DFT results

Within GGA-PBE, orthorhombic PbSn3Se8 in #65 is found to have an energy of formation of -0.04 eV per atom. Within PBEsol0, beta-Si3N4 (at 4 GPa, initial structure P63) is found to have a calculated smallest direct gap of 6.717 eV. In experiments on Si3N4 (Fd-3m) at ambient pressure, the band gap is 4.85 eV (powder, soft X-ray emission and absorption). monoclinic Cr5Te8 in #12 ((001) biaxial strain, ε = -1%) was studied in GGA-PBE, where its net moment equals 0.65 μB per atom. Measurements on unstrained CrTe1.6 (alloy, C2/m) find a saturation moment per atom of 0.9231 μB (saturation magnetization). trigonal SnSiC2 in #164 was studied in LDA, where its calculated smallest direct gap equals 0.963 eV.